Computed values

Q: What does GW (G₀W₀@PBE) give for AgCu3O2 (space group R-3m) (under 4 GPa) (remark: doubtful: the step to a band edge, which was taken from another method's bands, may not hold here)?
A: The theoretical band gap is 1.37 eV.

Task: estimate the PBEsol0 result for ScYAl2O6 (space group P-3m1) (-1% biaxial strain in the (0001) plane).
Answer: theoretical smallest direct gap 6.518 eV

Task: estimate the PBEsol result for ordered PbGe0.5Si2.5 (space group Cm) (-1% axial strain in the [010] direction).
Answer: volume 24.2 Å³/atom

Task: estimate the PBE result for ordered CdS0.25Se0.75 (space group Pm).
Answer: volume 28.9 Å³/atom

Task: estimate the PBEsol result for SnSb (space group P4/mmm).
Answer: density of states within about 0.2 eV of the Fermi level 0.570 states/eV per atom

Q: What does AM05 give for VRuN (space group I-4m2) (remark: doubtful: it includes the strain energy of another functional's geometry)?
A: The energy of formation is -0.49 eV/atom.

Task: estimate the GFN1-xTB (tight binding) result for ordered Sn0.2Si0.8C (space group R3m) ((0001) in-plane biaxial strain of -1.5%).
Answer: hole mass (harmonic mean over directions) 1.166 m_e, energy relative to the unstrained cell 8.374 meV/atom and mean in-plane stress, positive in tension -7.846 GPa

Q: What does PET-OMAD-S (machine-learned potential) give for ordered SnS0.5Se0.5 (space group Pmm2)?
A: The energy of formation is -0.44 eV/atom.

Q: What does PET-OMAD-S (machine-learned potential) give for Sc2GaN3 (space group Cm)?
A: The energy of formation is -1.39 eV/atom.

Q: What does PBEsol give for ScNbO4 (space group P-4m2) (at 12 GPa) (remark: doubtful)?
A: The mean electron mass is 0.58 m_e.

Task: estimate the r2SCAN result for HfZr2N3 (space group Immm) ((100) in-plane biaxial strain of -1%).
Answer: lattice constant a 3.249 Å, lattice constant b 4.517 Å, lattice constant c 9.604 Å, density 9.494 g/cm³, mean distance to the nearest neighbour 2.251 Å and shortest distance from N to its first shell of neighbours 2.243 Å

Q: What does LAK give for Ag3Al (space group Fm-3m)?
A: The energy of formation is 0.08 eV/atom.

Task: estimate the PBE+D3(BJ) result for NaH4BO4 (space group P2_1/c) (under 1 GPa).
Answer: longest distance from Na to its first shell of neighbours 2.470 Å and change in volume -2.976 %

Q: What does PET-OMat-S (machine-learned potential) give for Cs2MoNaF6 (space group Fm-3m) (+2.4% biaxial strain parallel to (111), zero out-of-plane strain)?
A: The energy relative to the unstrained cell is 4.917 meV/atom and the mean in-plane stress, positive in tension is 1.686 GPa.

In the lab, FeCO3 (R-3c) shows a volume of 9.75 Å³/atom (diffraction).
Task: estimate the SevenNet-l3i5 (machine-learned potential) result for siderite (FeCO3) (space group R-3c) (remark: not the ground state).
Answer: volume 10.2 Å³/atom

Q: What does SevenNet-0 (machine-learned potential) give for ThSbS (space group P4/nmm)?
A: The elastic constant C44 is 18.04 GPa, the Poisson's ratio (Hill average) is 0.357, the longitudinal speed of sound in a polycrystal is 3.860 km/s, the transverse speed of sound in a polycrystal is 1.820 km/s and the elastic Debye temperature is 206.7 K.

Task: estimate the PBE+U result for Zn2InCrO5 (space group P63/mmc).
Answer: energy of formation -1.91 eV/atom

Task: estimate the r2SCAN+D3(BJ)-ATM result for Cu3Ag3Sn2 (space group P4mm).
Answer: density of states within about 0.2 eV of the Fermi level 0.275 states/eV per atom

Q: What does PBE+rVV10L give for TiNb3Co8 (space group P-4m2)?
A: The net moment is 0.20 μB/atom.

Task: estimate the PBE result for Ag4CuAuIn2 (space group Pmm2).
Answer: volume 18.3 Å³/atom

When FeS (P-62c) is measured, the volume is 15.10 Å³/atom (diffraction).
Q: What does PET-OMat-S (machine-learned potential) give for FeS (space group Pnma)?
A: The volume is 13.7 Å³/atom.

Q: What does PBEsol give for HYO2 (space group Pnma)?
A: The static permittivity is 11.3.

Q: What does PBE+U give for RbGdPdO3 (space group C2/m)?
A: The net moment is 1.17 μB/atom.

Task: estimate the HSE06 result for Cs2PbO3 (space group Cmcm).
Answer: theoretical band gap 2.93 eV